Calculated properties

| Compound | Space group | Case | Method | Remark | Result | lab value |
|---|---|---|---|---|---|---|
| CrO6ScTe | No. 163 | - | HSE06 hybrid DFT | - | calculated E_gap 4.2 eV | - |
| CHf6N2 | No. 162 | - | r2SCAN meta-GGA | - | formation enthalpy -1.2 eV atom⁻¹ | - |
| Pt4Cu3Ge | I4/mmm | - | r2SCAN meta-GGA | - | G 63 GPa; modulus of elasticity 171 GPa | - |
| AlNi7S16 | No. 148 | - | r2SCAN meta-GGA | - | calculated density 4.24 g/cm³; ΔE vs. competing phases 45 meV per atom; cohesive energy Ec 3.94 eV atom⁻¹ | - |
| IrSi64 | No. 166 | Cl interstitial (Cl(i)) | r2SCAN meta-GGA | with the framework broken | interstitial chlorine binding energy -0.52 eV | - |
| Mn13Si2 | No. 2 | - | r2SCAN meta-GGA | - | formation enthalpy -0.1 eV atom⁻¹ | - |
| Ag16MgSe32Si8Zn7 | No. 82 | - | r²SCANh | - | calculated E_gap 2.0 eV | - |
| YCCl | C2/m | - | r²SCAN+rVV10 | - | magnetic moment 0.0 Bohr magnetons per atom | - |
| BTaW | No. 8 | - | r2SCAN meta-GGA | - | bulk modulus B 298 GPa | - |
| In4S2Se3 | No. 156 | - | r²SCAN+rVV10 | - | percentage area of the main crystallographic form in the equilibrium habit 67 %; equilibrium crystal shape (ECS) elongation 1 | - |
| Ge2Mn3 | No. 166 | - | r2SCAN meta-GGA | - | calculated density 6.81 g/cm³; ΔE vs. competing phases 64 meV per atom; cohesive energy Ec 3.61 eV atom⁻¹; total DOS at the Fermi energy 0.41 per eV per atom | - |
| face-centered cubic cobalt | - | - | r2SCAN meta-GGA | - | maximum local magnetic moment 1.95 μB; μ_0M_s 1.98 T; magnitude of the spin polarisation P at the Fermi energy 59 %; min(E_non-FM) − EFM 265 meV per magnetic atom | saturation magnetisation = 1.759 T (γ); Co (cubic close-packed (fcc), nanocrystalline, Fm-3m): ordered moment = 1.8 μB (film, 21.6 nm, for Co, 300 K, SQUID magnetometry) |
| Co8GaHf3 | No. 160 | (0001) face | PET-MAD, on structures that it relaxed and DFT didn't | on the Co side of (0001), O next to Co, H to Co and Hf | co-adsorption energy of neighbouring H2O fragments from a machine-learning interatomic potential at its own optimised geometries -1.62 eV | - |
| Ag8Hg3PdGe4Te8S8 | C2 | - | r²SCAN+rVV10 | - | formation enthalpy -0.2 eV atom⁻¹ | - |
| Cd4HgSSe4 | No. 44 | - | r²SCAN+rVV10 | - | formation enthalpy -0.6 eV atom⁻¹ | - |
| BaAg2SnS4 | I222 | gap: HSE06, wavelength: 589, thickness: 500 | r²SCAN with independent particles and HSE06's gap, at long wavelengths | - | independent-particle refractive index in the long-wavelength limit 2.41; long-wavelength birefringence in the independent-particle approximation 0.139 | - |